When Ag2BO4Sc (I-4) is calculated with SevenNet-0 (machine-learned potential), the elastic constant C44 is 18.16 GPa and the Poisson's ratio (Hill average) is 0.437. We ran MACE-MPA-0 (machine-learned potential) on GaO2V (R-3m) (remark: doubtful: it relaxed to a cell whose proportions differ from the given one's by over 8%) and found that its elastic constant C44 is 45.53 GPa, its Poisson's ratio (Hill average) is 0.239, its longitudinal speed of sound in a polycrystal is 5.653 km/s, its transverse speed of sound in a polycrystal is 3.309 km/s and its elastic Debye temperature is 469.0 K. We ran PET-OMAD-S (machine-learned potential) on AlB (R-3m) and found that its elastic constant C44 is 40.19 GPa, its Poisson's ratio (Hill average) is 0.239, its longitudinal speed of sound in a polycrystal is 9.199 km/s, its transverse speed of sound in a polycrystal is 5.385 km/s and its elastic Debye temperature is 808.2 K. When Bi2CsLi5 (P3m1) is calculated with PET-MAD-S 1.6 (machine-learned potential), the elastic constant C44 is 5.18 GPa, the Poisson's ratio (Hill average) is 0.218, the longitudinal speed of sound in a polycrystal is 2.722 km/s, the transverse speed of sound in a polycrystal is 1.634 km/s and the elastic Debye temperature is 176.0 K. When CaCoIrSi2 (I-4m2) is calculated with PET-OMat-S (machine-learned potential), the elastic constant C44 is 81.27 GPa, the Poisson's ratio (Hill average) is 0.236, the longitudinal speed of sound in a polycrystal is 5.716 km/s, the transverse speed of sound in a polycrystal is 3.360 km/s and the elastic Debye temperature is 439.5 K. We ran PET-OMat-S (machine-learned potential) on InVZr2 (P4/mmm) and found that its elastic constant C44 is 47.46 GPa, its Poisson's ratio (Hill average) is 0.334, its longitudinal speed of sound in a polycrystal is 4.428 km/s, its transverse speed of sound in a polycrystal is 2.210 km/s and its elastic Debye temperature is 269.8 K. When CuMo3RhTi3 (R3) is calculated with PET-MAD-S 1.6 (machine-learned potential), the elastic constant C44 is 100.5 GPa, the Poisson's ratio (Hill average) is 0.276, the longitudinal speed of sound in a polycrystal is 5.918 km/s, the transverse speed of sound in a polycrystal is 3.294 km/s and the elastic Debye temperature is 443.4 K. We ran PET-OMAD-S (machine-learned potential) on Al5Ga3Sb8 (R3m) and found that its elastic constant C44 is 24.71 GPa, its Poisson's ratio (Hill average) is 0.254, its Vickers hardness (empirical estimate) is 4.236 GPa, its longitudinal speed of sound in a polycrystal is 4.239 km/s, its transverse speed of sound in a polycrystal is 2.435 km/s and its elastic Debye temperature is 262.3 K. We ran SevenNet-0 (machine-learned potential) on Au3Hf2Rh (P4mm) and found that its elastic constant C44 is 34.69 GPa and its Poisson's ratio (Hill average) is 0.429. When C3Ta2V2 (R3m) is calculated with PET-MAD-S 1.6 (machine-learned potential), the elastic constant C44 is 162.8 GPa, the Poisson's ratio (Hill average) is 0.232, the longitudinal speed of sound in a polycrystal is 6.505 km/s, the transverse speed of sound in a polycrystal is 3.843 km/s and the elastic Debye temperature is 568.2 K. When NbO8ScSi2 (I-4) is calculated with PET-OMat-S+D3(BJ) (machine-learned potential), the elastic constant C44 is 82.52 GPa, the Poisson's ratio (Hill average) is 0.304, the longitudinal speed of sound in a polycrystal is 8.821 km/s, the transverse speed of sound in a polycrystal is 4.684 km/s and the elastic Debye temperature is 734.7 K. We ran SevenNet-0 (machine-learned potential) on Ni2TeY2 (P-6m2) and found that its elastic constant C44 is 31.28 GPa, its Poisson's ratio (Hill average) is 0.329, its longitudinal speed of sound in a polycrystal is 3.994 km/s, its transverse speed of sound in a polycrystal is 2.017 km/s and its elastic Debye temperature is 238.8 K. We ran MACE-MPA-0+D3(BJ) (machine-learned potential) on CdHgO7Zn5 (R3m) and found that its elastic constant C44 is 13.00 GPa, its Poisson's ratio (Hill average) is 0.404, its longitudinal speed of sound in a polycrystal is 4.699 km/s, its transverse speed of sound in a polycrystal is 1.887 km/s and its elastic Debye temperature is 267.6 K. When GeMg2P4Si (I-4) is calculated with PET-OMat-S (machine-learned potential), the elastic constant C44 is 47.38 GPa, the Poisson's ratio (Hill average) is 0.289, the longitudinal speed of sound in a polycrystal is 6.526 km/s, the transverse speed of sound in a polycrystal is 3.553 km/s and the elastic Debye temperature is 421.8 K. We ran PET-OMAD-S (machine-learned potential) on As4In5N (R3m) and found that its elastic constant C44 is 21.62 GPa, its Poisson's ratio (Hill average) is 0.323, its Vickers hardness (empirical estimate) is 3.644 GPa, its longitudinal speed of sound in a polycrystal is 3.999 km/s, its transverse speed of sound in a polycrystal is 2.044 km/s and its elastic Debye temperature is 231.6 K. We ran SevenNet-l3i5 (machine-learned potential) on AlFe4Si2V (R-3m) and found that its elastic constant C44 is 60.88 GPa, its Poisson's ratio (Hill average) is 0.386, its longitudinal speed of sound in a polycrystal is 7.516 km/s, its transverse speed of sound in a polycrystal is 3.241 km/s and its elastic Debye temperature is 488.5 K. When Ir2NiZr (P4/mmm) is calculated with PET-OMat-S (machine-learned potential), the elastic constant C44 is 145.1 GPa, the Poisson's ratio (Hill average) is 0.282, the longitudinal speed of sound in a polycrystal is 5.190 km/s, the transverse speed of sound in a polycrystal is 2.860 km/s and the elastic Debye temperature is 385.1 K. We ran PET-OMat-S (machine-learned potential) on Co2CuTi3 (P4/mmm) and found that its elastic constant C44 is 54.50 GPa, its Poisson's ratio (Hill average) is 0.370, its longitudinal speed of sound in a polycrystal is 5.457 km/s, its transverse speed of sound in a polycrystal is 2.480 km/s and its elastic Debye temperature is 348.4 K. We ran PET-MAD-S 1.6 (machine-learned potential) on BrClF2Sr2 (P4mm) and found that its elastic constant C44 is 27.86 GPa, its Poisson's ratio (Hill average) is 0.274, its longitudinal speed of sound in a polycrystal is 4.204 km/s, its transverse speed of sound in a polycrystal is 2.344 km/s and its elastic Debye temperature is 281.4 K. When rock-salt SnAs (Fm-3m) is calculated with DFT-PBEsol, the elastic constant C44 is 23.15 GPa, the Poisson's ratio (Hill average) is 0.290, the longitudinal speed of sound in a polycrystal is 4.203 km/s, the transverse speed of sound in a polycrystal is 2.285 km/s and the elastic Debye temperature is 265.6 K. In the lab, it shows a Debye temperature of 235 K (calorimetric). When Al2In3NSb4 (R3m) is calculated with PET-OMat-S (machine-learned potential), the elastic constant C44 is 14.20 GPa, the Poisson's ratio (Hill average) is 0.372, the longitudinal speed of sound in a polycrystal is 3.445 km/s, the transverse speed of sound in a polycrystal is 1.556 km/s and the elastic Debye temperature is 168.9 K. When FeHfInIr (F-43m) is calculated with DFT-PBEsol, the elastic constant C44 is 115.7 GPa, the Poisson's ratio (Hill average) is 0.292, the longitudinal speed of sound in a polycrystal is 4.835 km/s, the transverse speed of sound in a polycrystal is 2.621 km/s and the elastic Debye temperature is 347.9 K. We ran SevenNet-0 (machine-learned potential) on Al2BaSn3 (P6/mmm) and found that its elastic constant C44 is 7.06 GPa, its Poisson's ratio (Hill average) is 0.399, its longitudinal speed of sound in a polycrystal is 3.278 km/s, its transverse speed of sound in a polycrystal is 1.344 km/s and its elastic Debye temperature is 149.4 K. When AlS3Si (P-31m) is calculated with PET-OMat-S+D3(BJ) (machine-learned potential), the elastic constant C44 is 0.81 GPa and the Poisson's ratio (Hill average) is 0.315. When HgIn2LaSi (I4mm) is calculated with PET-OMat-S (machine-learned potential), the elastic constant C44 is 4.72 GPa, the Poisson's ratio (Hill average) is 0.401, the longitudinal speed of sound in a polycrystal is 2.876 km/s, the transverse speed of sound in a polycrystal is 1.171 km/s and the elastic Debye temperature is 133.9 K. When Ba5O15Sb4 (P-3m1) is calculated with PET-MAD-S 1.6+D3(BJ) (machine-learned potential), the elastic constant C44 is 53.51 GPa, the Poisson's ratio (Hill average) is 0.275, the longitudinal speed of sound in a polycrystal is 5.428 km/s, the transverse speed of sound in a polycrystal is 3.024 km/s and the elastic Debye temperature is 413.4 K. When CdIn2O6Zn2 (R3m) is calculated with SevenNet-0 (machine-learned potential), the elastic constant C44 is 30.99 GPa, the Poisson's ratio (Hill average) is 0.374, the longitudinal speed of sound in a polycrystal is 5.321 km/s, the transverse speed of sound in a polycrystal is 2.386 km/s and the elastic Debye temperature is 332.3 K. When Cd2HgS2Te (P3m1) is calculated with DFT-PBEsol, the elastic constant C44 is 12.38 GPa, the Poisson's ratio (Hill average) is 0.368, the longitudinal speed of sound in a polycrystal is 3.413 km/s, the transverse speed of sound in a polycrystal is 1.559 km/s and the elastic Debye temperature is 172.6 K. We ran SevenNet-0 (machine-learned potential) on AgBr6NaSn2 (R3) and found that its elastic constant C44 is 2.53 GPa, its Poisson's ratio (Hill average) is 0.332, its longitudinal speed of sound in a polycrystal is 1.509 km/s, its transverse speed of sound in a polycrystal is 0.757 km/s and its elastic Debye temperature is 77.80 K. We ran PET-OMAD-S (machine-learned potential) on Cu4Hg (I4/m) and found that its elastic constant C44 is 61.38 GPa, its Poisson's ratio (Hill average) is 0.385, its longitudinal speed of sound in a polycrystal is 3.995 km/s, its transverse speed of sound in a polycrystal is 1.730 km/s and its elastic Debye temperature is 247.2 K. We ran MACE-MPA-0 (machine-learned potential) on AlGaPbTe4 (P4/nbm) and found that its elastic constant C44 is 14.85 GPa, its Poisson's ratio (Hill average) is 0.310, its longitudinal speed of sound in a polycrystal is 2.655 km/s, its transverse speed of sound in a polycrystal is 1.393 km/s and its elastic Debye temperature is 144.0 K. When Br2Cl4Cs2Si (I4/mmm) is calculated with PET-MAD-S 1.6 (machine-learned potential), the elastic constant C44 is 8.27 GPa, the Poisson's ratio (Hill average) is 0.224, the longitudinal speed of sound in a polycrystal is 2.487 km/s, the transverse speed of sound in a polycrystal is 1.484 km/s and the elastic Debye temperature is 154.7 K.